Crystal; Space group; System; Method; Remark; Mean atomic volume [Å^3/atom]; expt.
Mg3PdAu5Zn3; Imm2; +1.5% uniaxial strain along [100]; HSE; -; 16.4; -
CuVO3; Im-3; -3% biaxial strain in the (001) plane; r²SCAN; -; 9.0; -
Pd4NiCuSn2; Pmmm; -; MACE-MPA-0 (machine-learned potential); -; 15.7; -
orthorhombic Mg2FeO4; Cmmm; spins parallel; WC; -; 10.3; -
tetragonal NbW4Mo5; P4/mmm; -; GGA-PBEsol; -; 15.6; -
α-Y2Si2O7; -; -1% uniaxial strain along [001]; PET-OMAD-S (machine-learned potential); -; 11.8; unstrained Y2Si2O7 (P-1): volume 11.89 Å³/atom (diffraction)
orthorhombic NiVO4; Imma; -2.4% biaxial strain in the (001) plane; r²SCAN; -; 9.4; -
triclinic ZnInGaSe3Te; P1; P1 order with 67% unlike pairs; GGA-PBEsol; -; 26.8; -
Cu3VS3Te; R3m; -; GGA-PBEsol; -; 20.1; -
FePt2Ga; I4/mmm; -; WC; -; 14.1; -
hexagonal AsS; P6_3mc; -; SCAN+rVV10; -; 23.5; AsS (P21/c): volume 25.21 Å³/atom (diffraction)
MnNi2; Immm; -; SevenNet-l3i5 (machine-learned potential); not the ground state; 11.1; -
ZrSn2PtSe8; P2/m; at 4 GPa; r2SCAN+D3(BJ); -; 23.0; -
tetragonal Ti5Fe4Ir; P4/mmm; -; GGA-PBEsol; -; 12.9; -
tetragonal Fe5Pt2PdNi2; P4/mmm; +1.2% biaxial strain in the (100) plane; GGA-PBEsol; -; 12.6; -
InAl2GaP3Sb; Pm; -; GGA-PBEsol; -; 23.6; -
cubic In3S4; Fd-3m; -2% biaxial strain in the (001) plane; r²SCAN; -; 23.8; unstrained In3S4 (Fd-3m): volume 22.02 Å³/atom (diffraction)
orthorhombic Ba2SrY3Ag3In3; Imm2; -; HSE; -; 30.1; -
cubic YPt4Ag; F-43m; -; HSE; -; 17.7; -
monoclinic Zn4SiGe3O12; Cm; +3% biaxial strain in the (010) plane; rigid-ion Morse (force field); -; 14.1; -
monoclinic GaAl6NAs6; Cm; -1.2% uniaxial strain along [100]; MACE-MPA-0 (machine-learned potential); -; 21.2; -
rhombohedral Hg4SiGe3; R3m; -; PET-OMat-S (machine-learned potential); -; 27.8; -
tetragonal CaGa2Te4; P-42m; -; PET-MAD-S 1.6 (machine-learned potential); -; 36.7; -
trigonal PdAu2CuIn2; P3m1; -; GGA-PBEsol; -; 17.0; -